tetragonal BaCa2Mg (space group P4/mmm); HSE06 hybrid DFT; volume 43.1 Å3/atom
orthorhombic Ba2Ag2Al (space group Immm); HSE06 hybrid DFT; volume 31.3 Å3/atom
tetragonal RbLiCaTe2 (space group I-4m2); PET-OMAD-S (machine-learned potential); volume 35.5 Å3/atom
hexagonal TiPdAl (space group P6_3/mmc), +1% biaxial strain in the (0001) plane; r2SCAN+SOC; volume 15.4 Å3/atom
rhombohedral ZnHOF (space group R3m), started as Cm; r2SCAN meta-GGA; volume 10.1 Å3/atom [expt.: ZnHOF (Pnma): volume = 9.38 Å³/atom (diffraction)]
hexagonal Mg2CoSn (space group P6_3/mmc), -1% uniaxial strain along [11-20]; r2SCAN meta-GGA; volume 18.0 Å3/atom
orthorhombic ZnLa2 (space group Cmcm); DFT (PBEsol); volume 28.3 Å3/atom
rhombohedral BaNiSi2 (space group R3m); mBEEF; volume 20.6 Å3/atom
tetragonal TiWCu (space group P4/nmm), +1.2% biaxial strain in the (110) plane; r2SCAN meta-GGA; volume 14.8 Å3/atom
trigonal MoPt2Au2 (space group P-3m1), +2% uniaxial strain along [1-100]; HSE06 hybrid DFT; volume 16.1 Å3/atom
orthorhombic Pd2Cd5Au (space group Cmmm); PET-MAD-S 1.6 (machine-learned potential); volume 18.2 Å3/atom
tetragonal ordered Rb2S0.5Se0.5 (space group P4/mmm), -0.5% biaxial strain in the (001) plane; DFT (PBEsol); volume 39.5 Å3/atom